Simulation summary

1. B2 RuGa (Pm-3m): revTPSS volume per atom 13.4 Å³ per atom [lab value: volume 13.64 Å³/atom (diffraction)]